Simulation summary

α-mercury(I) molybdate by r2SCAN+D4 -> volume 16 Å³/atom
orthorhombic TlICl4 [Fddd] by DFT-r2SCAN -> bulk modulus 14 GPa
beta-WB [Cmcm] by DFT-r2SCAN -> volume 10 Å³/atom [measured: WB (I41/amd): volume = 10.27 Å³/atom (diffraction)]
tetragonal BeCd4Te5 [I-4] by DFT-r2SCAN -> formation energy -0.5 eV/atom
tetragonal V2B [I4/mcm] by r2SCAN, intrinsic part, bands filled at 300 K -> spin Hall conductivity in r2SCAN -204 ħ/e S/cm
monoclinic RuMgLaBaO6 [Pc] by DFT-r2SCAN -> largest atomic moment 1.53 μB, magnetisation 0.00 T, lead of parallel spins over the best other order -31 meV per magnetic atom
rhombohedral GaFeBi2O6 [R3] by r2SCAN+U -> volume 12 Å³/atom
orthorhombic Ga4CaBaO8 [Imm2] by DFT-r2SCAN -> density 4.96 g/cm³, energy above competing phases -8 meV/atom, cohesive energy 5.16 eV/atom
hexagonal HfSc(10-10) surface [P-6m2] by DFT-r2SCAN -> surface energy 1.6 J/m2
monoclinic Ag5Mg2Li5(11-1) surface [C2/m] by DFT-r2SCAN -> surface energy 0.8 J/m2
orthorhombic Sn2MgO5 [Cmcm] by DFT-r2SCAN -> formation energy -2.1 eV/atom
rhombohedral SnCa3Te4 [R-3m] by r2SCAN+rVV10 -> hole mass in the heaviest direction 0.88 mₑ, holes' distance to the next band at their edge 0.77 eV, holes' least distance to the next band, among the states near their edge 0.69 eV, distance from the holes' edge to the other spin's 0.00 eV
orthorhombic calcium hafnium sulfide [Pnma] by r2SCAN, averaged at 300 K, over all directions -> mean hole mass 0.52 mₑ
Li2SnTeO6 [Pnn2] by DFT-HSE06 -> magnetic moment 0.0 μB/atom
Pd8AuTe2 [C2/m] by r2SCAN, from the optical spectrum -> plasma energy of the free electrons 3.86 eV
wurtz-kesterite SnZnLi2S4 by DFT-r2SCAN -> lattice thermal conductivity in its best direction at 300 K by the Boltzmann equation in r2SCAN 8.82 W/(m K)
monoclinic Al2InP3 [Cc] by r2SCAN+rVV10 -> formation energy -0.6 eV/atom
rhombohedral HoCsTe2 [R-3m] by r2SCAN+rVV10 -> formation energy -1.7 eV/atom
Y5Ti3N8 [R-3m], element: Ti by r2SCAN, harmonic -> lowest optical phonon at Γ (negative if imaginary) by r2SCAN 82 cm⁻¹, highest phonon at Γ without the LO shift by r2SCAN 677 cm⁻¹, lowest phonon among the waves that double the cell (negative if imaginary) by r2SCAN -12 cm⁻¹, most imaginary phonon (negative, or 0 if there is none) by r2SCAN -12 cm⁻¹, top of the phonon spectrum by r2SCAN 677 cm⁻¹
orthorhombic La3SbN2 [Cmcm] by DFT-r2SCAN -> density 5.66 g/cm³, energy above competing phases 67 meV/atom, cohesive energy 5.49 eV/atom
orthorhombic Rh5Ho2B4 [Fmmm] by phonons alone in r2SCAN, at 300 K -> mean free path of electrons at 300 K in r2SCAN 5.0 nm
La4Te7 [P-4b2] by r2SCAN+rVV10 -> computed band gap 0.0 eV
Rb2Te2 [Pbam] by vdW-DF-cx -> formation energy -0.9 eV/atom
monoclinic HgFe2As2O10H2 [P21/c] by r2SCAN+U -> bulk modulus 83 GPa
rhombohedral ordered Mg0.8Zn0.2Se [R3m], temperature: 300, grain: 20, mass of: Zn, mass: 112.4 by Boltzmann equation in r2SCAN+rVV10, with Zn's mass set to 112.4 -> share of the lattice thermal conductivity that is tunnelling between modes at 300 K by the Boltzmann equation in r2SCAN, with one element's mass changed 1.06 %, share of the heat-carrying phonons' scattering that is by four-phonon collisions at 300 K by the Boltzmann equation in r2SCAN, with one element's mass changed 15.1 %, free path beyond which half of the heat is carried at 300 K by the Boltzmann equation in r2SCAN, with one element's mass changed 61.2 nm, lattice thermal conductivity along a at 300 K by the Boltzmann equation in r2SCAN, with one element's mass changed 11.90 W/(m K), lattice thermal conductivity along b at 300 K by the Boltzmann equation in r2SCAN, with one element's mass changed 11.90 W/(m K), lattice thermal conductivity along c at 300 K by the Boltzmann equation in r2SCAN, with one element's mass changed 6.31 W/(m K)
LiNi3O4 [C2/m] by r2SCAN+U -> largest atomic moment 1.66 μB, magnetisation 0.17 T, lead of parallel spins over the best other order -48 meV per magnetic atom
MgZr3 [Cmcm] by DFT-r2SCAN -> resistivity at 300 K of a square wire 8 nm wide in r2SCAN, with any correction for spin-orbit coupling 106.9 μΩ cm, Drude lifetime of the electrons at 300 K in r2SCAN, with any correction for spin-orbit coupling 3.2 fs, phonon-limited resistivity at 77 K by Ziman's formula in r2SCAN, with any correction for spin-orbit coupling 33.45 μΩ cm, plasma energy in r2SCAN, with any correction for spin-orbit coupling 3.12 eV, rise of the phonon-limited resistivity with temperature at 300 K 0.343 % per K, ratio of the highest to the lowest resistivity by direction in r2SCAN, with any correction for spin-orbit coupling 3.39
hexagonal Pt6NbHf [P63/mmc] by r2SCAN, from the Fermi surface -> mean plasma frequency 2.55 eV
monoclinic Hf6C5(131) surface [C2/m] by DFT-r2SCAN -> work function 3.5 eV
rhombohedral InCdPSe [R3m] by DFT-r2SCAN -> shear modulus 24 GPa, Young's modulus 64 GPa
cubic NbTl3S4 [I-43m] by DFT-HSE06 -> computed least direct gap 3.13 eV [measured: band gap = 2.58 eV]
rhombohedral Mg2Cu3BiO6 [R-3c] by DFT-r2SCAN -> magnetic moment 0.0 μB/atom